* hexagonal PrMg2Cu9 in P63/mmc: r2SCAN (remark: 4f moments left out) total magnetic moment per atom 0.00 μ_B/atom
* cubic LiCa4Ga in F-43m: r2SCAN largest local moment 0.10 μ_B, saturation magnetization 0.01 T, spin polarization ratio at the Fermi energy (absolute value) 10 %
* ferberite (iron(II) tungstate): r2SCAN+U relative volume change on filling with lithium 20.6 %, average Li intercalation voltage 1.51 V, energy above the convex hull of competing phases when fully loaded with lithium 102 meV atom⁻¹, lithium uptake in atoms per formula unit 1, average binding energy of interstitial Li 1.51 eV
* tetragonal PbSbO2I in I4mm: evGW0 from r2SCAN minimum direct band gap (evGW0) 3.10 eV; vs measured: PbSbO2I (alloy, I4/mmm): band gap 2.48 eV (UV/Vis diffuse reflectance)